Calculated properties

formula	space group	system	theory	remark	result	experiment
ordered W0.75Mo0.25Se2	Pmm2	-	PBE+D3(BJ)	doubtful	me* 0.75 m_e	-
PbMgSSe	P3m1	under 2 GPa pressure	HSE	-	theoretical lowest direct band-gap energy E_dir 1.767 eV	-
Cd2VPO7	P21	-	r²SCAN	-	max. atomic spin moment ms 0.000 Bohr magnetons	-
ordered Ta1.5Nb1.5Pb	R32	+1.2% isotropic strain within the (0001) plane	GGA-PBEsol	-	electronic density of states near the Fermi level (within about 0.2 eV) 1.034 states/eV per atom	-
sodium peroxide	P-62m	-	r²SCAN	-	theoretical lowest direct band-gap energy E_dir 2.843 eV	-
ScPbAsBr2	P-6m2	-	rVV10	-	V/N 37.9 Å³ per atom	-
Ga4Al2N3Sb3	Cm	-	GGA-PBEsol	doubtful	electronic density of states near the Fermi level (within about 0.4 eV) 0.236 states/eV per atom	-
CsCeO2	P4/mmm	+2% strain along the [001] axis, no transverse cell relaxation	PET-OMat-S (machine-learned potential)	-	strain energy Es 1.159 meV per atom; uniaxial normal stress (compression negative) 0.684 GPa	-
Ti2Sn3O10	P-421m	-	GGA-PBE	-	mass per unit volume 5.734 g/cm3; average nearest-neighbour interatomic distance 2.007 angstrom; unit cell dimension a 4.752 angstrom; c lattice constant 15.70 angstrom	-
YPbPS	P4/mmm	-4.5% isotropic strain within the (001) plane	MACE-MPA-0 (machine-learned potential)	without LO-TO splitting	highest optical phonon frequency at Γ 246 cm^-1	-
Al2GeSiO7	Cm	-	rev-vdW-DF2	doubtful	harmonic average of the effective mass of holes over crystal directions 1.932 m_e	-
W3S5Se	-	two-dimensional (2D) nanosheet, uniaxial strain εxx = +0.75%, x ∥ shortest lattice vector	GGA-PBEsol	doubtful	CBM depth below vacuum 3.64 eV	-
Hf3Si3N8	P-6	-	r²SCAN	-	me* 0.44 m_e	-
ordered GeAs0.5P0.5	-	two-dimensional (2D) nanosheet, biaxial strain ε∥ = +1.5%	GGA-PBE	doubtful	valence band maximum below the vacuum level 5.40 eV	-
silicon carbide	P3m1	-	PET-OMat-S (machine-learned potential)	-	V/N 10.5 Å³ per atom	SiC (R3m): volume = 10.33 Å³/atom (diffraction)
HfTa3Cr2C6	C2	spins ferromagnetic	GGA-PBEsol	-	formation energy per atom -0.41 eV atom⁻¹	-
ordered W0.5Mo0.5Se2	Pmma	-	PBE+D3(BJ)	-	unit cell dimension a 12.76 angstrom; b-axis lattice constant 3.279 angstrom; c lattice constant 5.680 angstrom; mass per unit volume 8.325 g/cm3; average nearest-neighbour interatomic distance 2.529 angstrom; minimum distance from Mo to its nearest neighbors 2.528 angstrom	-
WMo2VS8	Pmm2	-0.75% isotropic strain within the (100) plane	PBE+D3(BJ)	-	unit cell dimension a 3.156 angstrom; b-axis lattice constant 11.77 angstrom; c lattice constant 5.421 angstrom; mass per unit volume 5.631 g/cm3; average nearest-neighbour interatomic distance 2.373 angstrom; minimum distance from S to its nearest neighbors 2.342 angstrom	-
BaSrW2O8	I-4	+2.25% biaxial strain in the (001) plane	LAK	-	V/N 16.5 Å³ per atom	-
ordered PdGe0.25Si0.75	Pm	+2.4% isotropic strain within the (001) plane	GGA-PBE	-	V/N 15.9 Å³ per atom	-
Cu2GaAlO4	P-3m1	-	GGA-PBE	-	theoretical lowest direct band-gap energy E_dir 1.936 eV	-
cobalt monosilicide	Pnma	-	DFT-LDA	-	theoretical Eg 0.00 eV	-
Cs2PbF6	Fm-3m	-	PET-MAD-S 1.6 (machine-learned potential)	-	lowest optical phonon frequency at Γ (imaginary shown as negative) 61.22 cm^-1	-
Ga2SeS	-	sheet, +4.5% biaxial strain in its plane	PET-OMAD-S (machine-learned potential)	-	strain energy Es 31.62 meV per atom; mean in-plane stress (σxx + σyy)/2 (negative in compression) 3.475 N/m	-
Y3O4Cl	P4/mmm	-	HSE06@PBE	-	theoretical Eg 3.12 eV	-
delta′-dititanium nitride	I4_1/amd	-	PET-OMAD-S (machine-learned potential)	-	V/N 12.3 Å³ per atom	volume = 12.58 Å³/atom (diffraction)
potassium iodoplatinate	Fm-3m	-	TPSS	-	V/N 41.4 Å³ per atom	K2PtI6 (P4/mnc): volume = 37.90 Å³/atom (diffraction)
lanthanum orthoferrite	Pm-3m	-	GGA-PBEsol	-	mass per unit volume 7.304 g/cm3; average nearest-neighbour interatomic distance 2.061 angstrom; unit cell dimension a 3.807 angstrom; average distance from the Fe site to its 6 nearest neighbors 1.904 angstrom	LaFeO3 (orthorhombic perovskite, Pbnm, Pnma): density = 6.705 g/cm³ (powder, XRD Rietveld refinement)
CoAg	P4/mmm	keeping the CoPt lattice	WC	-	theoretical Eg 0.00 eV	-
TiSiC2	P3m1	-	GGA-PBEsol	without LO-TO splitting	highest optical phonon frequency at Γ 720 cm^-1	-
β-Si3N4	P63/m	started as P63/m	PBE+D3	-	theoretical lowest direct band-gap energy E_dir 4.381 eV	Si3N4 (Fd-3m): band gap = 5.05 eV
GdRu2Ge2	I4/mmm	-1% isotropic strain within the (001) plane	GGA-PBEsol	-	unit cell dimension a 4.170 angstrom; c lattice constant 9.957 angstrom; mass per unit volume 9.681 g/cm3; average nearest-neighbour interatomic distance 2.572 angstrom; minimum distance from Gd to its nearest neighbors 3.213 angstrom; distance from Gd to its farthest first-shell neighbor 3.702 angstrom	unstrained GdRu2Ge2 (I4/mmm): a = 4.232, c = 9.88 Å (single crystal, 300 K, single-crystal X-ray diffraction)